Computed values

compound	symmetry	theory	mean atomic volume [Å3/atom]	experiment
orthorhombic Zr3Pt3Al2Ga	#38	PBEsol	17.4	-
rhombohedral Pd3Tl2Se2	#166	r2SCAN	21.3	-
tetragonal ScZrRuAg	#99	r²SCAN+D3(BJ)	18.2	-
monoclinic ordered HgSe0.25S0.75	#6	PET-OMat-S+D3(BJ) (machine-learned potential)	25.0	-
hexagonal Nb2Mn3Si	#194	r2SCAN	13.5	-
tetragonal silver antimony disulfide	#99	MACE-MPA-0 (machine-learned potential)	23.4	AgSbS2 (C2/c): volume = 23.17 Å³/atom (diffraction)
Na4LiI5	Immm	PET-MAD-S 1.6 (machine-learned potential)	31.9	-
delta-Al3Ni2	-	HSE06	13.5	-